{"compound": "AlVTe2O8", "space_group": "P21/c", "measured": "volume = 13.05 Å³/atom (298 K, diffraction)", "method": "DFT-PBEsol", "V/N [Å³ per atom]": 12.7}
{"compound": "beta-GeS2", "space_group": "P2_1/c", "measured": "volume = 25.78 Å³/atom (diffraction)", "method": "PBE0", "remark": "it relaxed far from the starting structure", "V/N [Å³ per atom]": 31.3}
{"compound": "YNi2B2C", "space_group": "I4/mmm", "method": "vdW-DF3-opt2", "V/N [Å³ per atom]": 10.7}
{"compound": "CsCuS6", "space_group": "P-1", "measured": "volume = 25.24 Å³/atom (diffraction)", "method": "DFT-PBE", "V/N [Å³ per atom]": 29.2}